With r²SCAN, we obtain for Au₂InSi₃Sn₂ [P3̄m1] an E_form of -0.08 eV atom⁻¹.
Calculations on Sc3ZrIr4BiSb3 [P-43m] with r²SCAN yield a bulk modulus of 136 GPa.
With r²SCAN, we obtain for B₄ScW [Cmmm] a magnetic moment per atom of 0.00 μB per atom.
With r2SCAN+U, we obtain for CoO₂Zn [P3m1] a Young's modulus E of 105 GPa.
Calculations on LaF [P-3m1] (no spin) with r²SCAN yield an E_form of -2.94 eV atom⁻¹.
With r²SCAN, we obtain for spinel MgS₄Sc₂ a D_calc of 2.66 g/cm^3, a decomposition energy (negative if stable) of -14 meV atom⁻¹ and an E_coh of 5.15 eV atom⁻¹.
Calculations on Ni₂Pd₃ [I4/mmm] with r²SCAN yield a bulk modulus of 188 GPa.
With r²SCAN, we obtain for Rh₆SbTa [Cmmm] a magnetic moment per atom of 0.00 μB per atom.
With r2SCAN+rVV10, we obtain for Al2Se3 [Pnma] a mean atomic volume of 23.2 Å³/atom. Experimentally, Al2Se3 (Cc) has a volume of 24.63 Å³/atom (diffraction).
Calculations on the (12-32) surface of NaFeO2 [R32] with r²SCAN (remark: may be polar) yield a surface energy σ of 0.80 J/m^2.
Calculations on Nb2Fe [I4/mmm] with GGA-PBEsol yield a mean atomic volume of 15.2 Å³/atom.
With G₀W₀@HSE06 with spin-orbit coupling, we obtain for Ge₂Sb₂Se₃Te₂ [P3̄m1] (start: HSE06) a G0W0 class margin of 0.18 eV and a signed inversion gap at the G0W0 level (negative when bands are inverted) of 0.18 eV.